When Ga2Te5 (I4/m) (+1.2% shear strain between [001] and [110]) is calculated with DD-PBE0+SOC, the theoretical band gap is 1.33 eV. Experimentally, Ga2Te5 (I4/m) has a smallest direct gap of 1.36 eV (film, optical absorption corrected for scattering).
We ran HSE12s on MgSc2O (R-3m) and found that its theoretical band gap is 0.00 eV.
When FeSnSi (I4/mmm) is calculated with GAM, the theoretical band gap is 0.00 eV.
We ran HSE06 on Ca6ZrSe8 (Fm-3m) (+1.2% biaxial strain in the (111) plane) and found that its theoretical band gap is 2.52 eV.
When AgMgNaF<sub>6</sub> (P312) (lattice parameters set to NaMgCuF<sub>6</sub> values) is calculated with HSE06 (remark: doubtful: the cells may be in different spin or electronic states, so their differences needn't come from the stated change), the theoretical band gap is 0.00 eV.
When Ga<sub>7</sub>P<sub>3</sub>As<sub>4</sub> (R3m) is calculated with PBEsol+D3, the theoretical band gap is 0.93 eV.
We ran HISS on RuLu<sub>2</sub>LiO<sub>6</sub> (P2<sub>1</sub>/c) (lattice parameters set to LiLa<sub>2</sub>RuO<sub>6</sub> values) and found that its theoretical band gap is 3.41 eV.
We ran r2SCAN-L on GaZr<sub>3</sub>C (Pm-3m) and found that its theoretical band gap is 0.00 eV.